At the DFT (PBEsol) level, AgRh [P4/mmm] shows a ρ of 11.59 g/cc, an average nearest-neighbor distance of 2.690 Å, an average distance d_avg from Rh to the 12 nearest atoms of 2.779 Å and an average distance d_avg from Ag to the 12 nearest atoms of 2.779 Å. Experiment gives LiBr (Fm-3m) a volume of 20.81 Å³/atom (diffraction). According to DFT (PBEsol), rocksalt LiBr has an average volume per atom of 19.8 Å3/atom. Experimentally, Bi (R-3m) has a volume of 35.07 Å³/atom (78 K, diffraction). According to r2SCAN+D3(BJ), rhombohedral Bi [R-3m] has an average volume per atom of 35.4 Å3/atom. As measured, VB2 (P6/mmm) at ambient pressure has a volume of 7.93 Å³/atom (295 K, diffraction). At the r2SCAN meta-GGA level, AlB2-type VB2 [P6/mmm] (at 5 GPa) shows an average volume per atom of 7.6 Å3/atom. At the r2SCAN+rVV10 level, ScYN₂ [R3m] (remark: doubtful) shows a conduction-band effective mass of 0.90 m_e. According to LAK, rock-salt MgS [Fm-3m] has a conduction-band effective mass of 0.36 m_e. According to DFT (PBEsol), Cs₂Sb₂Al₂O₇ [P-3m1] has a lowest optical-branch frequency at the BZ center (negative for an imaginary mode) of 37.97 cm-1, a mean phonon thermal conductivity κph at a temperature of 300 K of 1.780 W m⁻¹ K⁻¹, a lattice thermal conductivity perpendicular to the c axis at room temperature of 2.288 W m⁻¹ K⁻¹, a lattice thermal conductivity in the c direction at room temperature of 0.764 W m⁻¹ K⁻¹ and a directionally averaged lattice thermal conductivity at room temperature without isotope scattering of 1.781 W m⁻¹ K⁻¹. At the PET-OMat-S (machine-learned potential) level, TaNbN2 [Pmm2] shows a formation energy from the elements of -1.17 eV per atom. At the DFT (PBEsol) level, ordered Si₀.₅Sn₀.₅ [P-6m2] shows a C44 of 27.74 GPa, a ν_VRH of 0.248, a Vickers hardness predicted by an empirical model of 5.617 GPa, a longitudinal acoustic velocity (polycrystalline average) of 4.946 km/s, a speed of sound (shear waves, polycrystal) of 2.864 km/s and a ΘD (elastic) of 315.9 K. Experiment gives ZnO (P63mc) a highest zone-centre phonon of 551.7 cm⁻¹ (single crystal, 10 K, inelastic neutron scattering). According to DFT (PBEsol), zincblende ZnO (remark: without LO-TO splitting) has a highest-frequency Γ mode without LO–TO splitting of 385 cm-1. According to HSE06 hybrid DFT, antifluorite Na₂Te (at a pressure of 4 GPa) has a calculated energy band gap of 3.33 eV. At the PET-OMAD-S (machine-learned potential) level, TaNbC2 [P-4m2] (remark: without LO-TO splitting) shows a highest-frequency Γ mode without LO–TO splitting of 718 cm-1.